Computed values

Compound & Symmetry & Method & Result & measured \\
\hline
YNiSi$_{3}$ & Cmmm & r2SCAN meta-GGA & volume 16.2 Å³/atom & YNiSi3 (Amm2): volume = 16.59 Å³/atom (diffraction) \\
La2IrZn7 & P-4m2 & r2SCAN meta-GGA & shear modulus 19.6 GPa; Young's modulus 54.6 GPa; Poisson ratio 0.39; density 8.07 g/cm³; hydrostatic bulk modulus 82.6 GPa; universal anisotropy index 0.23 & - \\
Nb$_{2}$PSe$_{10}$ & P2$_{1}$2$_{1}$2 & r²SCAN+rVV10 & volume 28.4 Å³/atom & - \\
ordered SnTe$_{0.5}$S$_{0.5}$ & Pmc2$_{1}$ & r²SCAN+rVV10 & bulk modulus 29 GPa & - \\